DFT results

1. tetragonal LaCuAl3 (I4mm, #107): PBE mean atomic volume 19.8 Å^3/atom
2. rock-salt muriate of potash: r2SCAN melting point 971.8 K; vs observed: melting point = 1045 K (cubic)
3. monoclinic GeSnO4 (P2_1/c, #14), +1.6% biaxial strain parallel to (001): PBE theoretical electronic band gap 0.66 eV
4. orthorhombic iron orthovanadate (Immm, #71): vdW-DF-C09 net magnetization 0.00 μ_B/atom
5. orthorhombic Rb2LiVS4 (Fddd, #70), keeping the Cs2LiVS4 lattice: PBEsol orientationally averaged effective hole mass (harmonic average) 2.030 mₑ
6. BiTeCl (P63mc), +1% biaxial strain in the (0001) plane: HSE06@PBE theoretical min. direct gap 1.621 eV; vs observed: BiTeCl (P63mc): band gap = 0.77 eV (an absorption edge that doping may raise slightly, at 5 K, by infrared transmission, on thin flakes)
7. hexagonal Zr4InAlN2 (P-6m2, #187): PBEsol density of electronic states g(E) within roughly 0.2 eV on either side of the Fermi level 0.379 states/eV per atom
8. trigonal HfSSe (P3m1, #156), +2% (0001) biaxial strain, out-of-plane dimension fixed: PBE+D3(BJ) theoretical electronic band gap 0.79 eV
9. monoclinic In2GaAlN4 (Pc, #7), +0.8% biaxial strain parallel to (001): PBEsol mean atomic volume 13.1 Å^3/atom
10. orthorhombic KLaTi2O6 (Amm2, #38), +2% uniaxial deformation along [100]: PBEsol total energy per atom referenced to zero strain 3.677 meV/atom, σ (uniaxial, tension positive) 5.053 GPa
11. zirconium pentatelluride, nanosheet, in-plane strain: +1.6%, biaxial: LDA WF 4.77 eV
12. rhombohedral TiWCN (R3m, #160), keeping the TiNbCN lattice: PBE ⟨dNN⟩ 2.155 Å, W-site bond length averaged over the 6 nearest neighbours 2.194 Å
13. NaAgO (I4/mmm), started as I4/mmm: LAK (remark: doubtful: it includes the strain energy of another functional's geometry) enthalpy of formation -1.03 eV/atom
14. IrAgCu (P3m1): r2SCAN (remark: doubtful) mean carrier speed at the Fermi energy 4.068 10⁵ m/s
15. 2H-silver cobaltite, +2.25% biaxial strain parallel to (0001): r2SCAN total energy per atom referenced to zero strain 11.93 meV/atom, average in-plane stress (tensile positive) 7.494 GPa
16. orthorhombic In5N2P3 (Imm2, #44), -2.25% uniaxial deformation along [100]: PBEsol mean atomic volume 20.6 Å^3/atom